We ran DFT (r2SCAN) on a (132)-oriented surface of Fe<sub>6</sub>GaAl<sub>5</sub> [Cmmm, No. 65] and found that its work function is 4.73 eV.
We ran RPBE on a (001)-oriented surface of Mn<sub>4</sub>FeGa [C2/m, No. 12] (remark: relaxed again to a c axis 8% shorter than its try's) and found that its adsorption energy of atomic oxygen at the GGA-RPBE level is -1.22 eV, its adsorption energy of atomic carbon at the GGA-RPBE level is 1.09 eV and its carbon adsorption energy minus oxygen adsorption energy calculated with the RPBE functional is 2.31 eV.
When a (001)-oriented surface of In<sub>2</sub>BiAs [I-42d, No. 122] is calculated with RPBE (remark: relaxed again to a volume 10% larger than its try's), the adsorption energy of OH calculated with the RPBE functional is 0.56 eV.
We ran DFT (r2SCAN) on BaNiO2 [Cmcm] and found that its shear modulus is 31 GPa and its Young's modulus is 82 GPa.
We ran DFT-PBEsol on Zr<sub>4</sub>AlC<sub>2</sub> [Cmcm, No. 63] and found that its magnetization M is 0.00 Bohr magnetons per atom.
We ran r²SCAN+rVV10 on Ba2GeN [Pnma] (remark: the magnetic order is undecided) and found that its maximum atomic magnetic moment μ<sub>max</sub> is 0.07 μ_B, its μ<sub>0M</sub> is 0.04 T and its magnitude of the spin polarisation P at the Fermi energy is 20 %.
We ran RPBE on a (001)-oriented surface of ScRuSn [I4/mmm, No. 139] (remark: on (001), O next to Sc, H to Sn) and found that its dissociative chemisorption energy of H<sub>2</sub>O with fragments on neighbouring sites at the RPBE level is -0.18 eV.
We ran RPBE on the (0001) surface of ScBr [R-3m] and found that its adsorption energy of OH calculated with the RPBE functional is -0.97 eV.
We ran r²SCAN+rVV10 on HoMoO4Cl [C2/m] (remark: 4f moments left out) and found that its magnetization M is 0.00 Bohr magnetons per atom.
We ran HSEsol on SrHg<sub>7</sub>Zn<sub>24</sub>Se<sub>32</sub> [Cm, No. 8] and found that its calculated E<sub>gap</sub> is 1.68 eV.
We ran hybrid DFT (HSE06) on Ga<sub>2</sub>Si<sub>2</sub>O<sub>7</sub> [C2/c, No. 15] (carriers: electrons) and found that its smallest HSE06 direct gap between the first and second conduction bands near the band edge (up to 5 eV) is 2.01 eV.
We ran r²SCAN+rVV10 on a (110)-oriented surface of ordered Mg<sub>0.25</sub>Cd<sub>0.75</sub>S [P-43m, No. 215] and found that its χ (semilocal DFT) is 4.40 eV and its ionisation energy I at the semilocal level is 6.50 eV.
When TiNiIr<sub>2</sub> [P4/mmm, No. 123] is calculated with DFT (r2SCAN), the calculated E<sub>gap</sub> is 0.00 eV.
When Rb<sub>2</sub>Cu<sub>2</sub>ZrS<sub>4</sub> [C2/m, No. 12] is calculated with r²SCAN+rVV10, the magnetization M is 0.00 Bohr magnetons per atom.
We ran hybrid DFT (HSE06) on Cu2CdSiSe4 [Pmn21] and found that its calculated E<sub>gap</sub> is 1.58 eV.
When Ti<sub>8</sub>V<sub>15</sub>O<sub>52</sub>(AsO<sub>4</sub>) [R3, No. 146] is calculated with hybrid DFT (HSE06), the calculated E<sub>gap</sub> is 3.50 eV.
When BeCdSi<sub>2</sub>P<sub>4</sub> [I-4, No. 82] is calculated with hybrid DFT (HSE06), the calculated E<sub>gap</sub> is 2.05 eV.
We ran DFT (r2SCAN) on a (041)-oriented surface of La<sub>2</sub>Pd<sub>4</sub>Al<sub>3</sub> [Cmce, No. 64] and found that its work function is 3.43 eV.
We ran HSE06 with spin-orbit coupling on ordered Cd<sub>0.5</sub>Zn<sub>0.5</sub>Te<sub>0.25</sub>Se<sub>0.75</sub> [C2, No. 5] and found that its offset of the lowest direct bandgap above the fundamental bandgap (HSE06 hybrid functional with spin–orbit interaction) is 0.00 eV and its HSE06 band gap reduction due to spin-orbit coupling is 0.17 eV.
We ran r²SCAN+rVV10 on the (010) surface of Mg2Cd3Se5 [Cmc21] and found that its E<sub>surf</sub> is 0.46 J/m².
In the lab, Cd2As2O7 (C2/m) shows a volume of 13.55 Å³/atom (293 K, diffraction). We ran DFT (r2SCAN) on thortveitite-type Cd2As2O7 [C2/m] and found that its V/N is 13.8 Å^3/atom.
We ran DFT (r2SCAN) on a (001)-oriented surface of ordered Hf<sub>0.8</sub>Zr<sub>0.2</sub>N [I4/m, No. 87] (remark: on (001), N next to Hf, H to N) and found that its energy of dissociatively adsorbed NH<sub>3</sub> with adjacent fragments, using the r²SCAN functional is -0.31 eV.
We ran DFT (r2SCAN) on Mg<sub>7</sub>Zn<sub>56</sub>SnO<sub>64</sub> [Cm, No. 8] and found that its ρ is 5.42 g/cc, its ΔE vs. competing phases is 22 meV atom⁻¹ and its atomization energy per atom is 3.94 eV atom⁻¹.
When a (110)-oriented surface of Sr<sub>2</sub>Al<sub>2</sub>O<sub>5</sub> [Ima2, No. 46] is calculated with DFT (r2SCAN), the E<sub>surf</sub> is 1.28 J/m².
When NaNi<sub>47</sub>Cu<sub>16</sub> [I4/mmm, No. 139] is calculated with DFT (r2SCAN), the ρ is 9.13 g/cc, the ΔE vs. competing phases is 87 meV atom⁻¹, the atomization energy per atom is 4.32 eV atom⁻¹ and the density of states at the Fermi level is 0.81 per eV per atom.
When a neutral O vacancy defect (Vac<sub>O</sub>) in MnSiO<sub>3</sub> [C2/c, No. 15] is calculated with DFT (r2SCAN), the ΔM<sub>tot</sub> per vacancy is 0.00 μ_B.
We ran DFT (r2SCAN) on TaCu<sub>3</sub> [Pmmn, No. 59] and found that its ρ is 11.86 g/cc, its ΔE vs. competing phases is 99 meV atom⁻¹, its atomization energy per atom is 4.81 eV atom⁻¹ and its density of states at the Fermi level is 0.29 per eV per atom.
When TaRu<sub>3</sub> [P6<sub>3</sub>/mmc, No. 194] is calculated with DFT (r2SCAN), the bulk elastic modulus is 296 GPa.
We ran DFT (r2SCAN) on Ti<sub>2</sub>WO<sub>6</sub> [P2<sub>1</sub>/c, No. 14] and found that its ρ is 6.51 g/cc, its ΔE vs. competing phases is 22 meV atom⁻¹ and its atomization energy per atom is 6.72 eV atom⁻¹.
When La<sub>2</sub>Pd<sub>2</sub>O<sub>7</sub> [Fd-3m, No. 227] is calculated with DD-r²SCANH with spin-orbit coupling, the calculated E<sub>gap</sub> is 1.79 eV.
In the lab, Ba3CoNb2O9 (P-3m1) shows an ordered moment of 1.02 μB (for Co, 0.244 K, neutron powder diffraction) and a saturation moment per atom of 0.14 μB (powder, in a saturating field, 0.64 K, high-field VSM). We ran r²SCAN+U on Ba<sub>3</sub>CoNb<sub>2</sub>O<sub>9</sub> [P-3m1, No. 164] and found that its maximum atomic magnetic moment μ<sub>max</sub> is 2.65 μ_B, its μ<sub>0M</sub> is 0.00 T and its energy of the lowest non-ferromagnetic order relative to the ferromagnetic state is -1 meV per magnetic atom.
When α-CaZn<sub>2</sub>(PO<sub>4</sub>)<sub>2</sub> is calculated with hybrid DFT (HSE06), the calculated minimum direct band gap is 5.94 eV.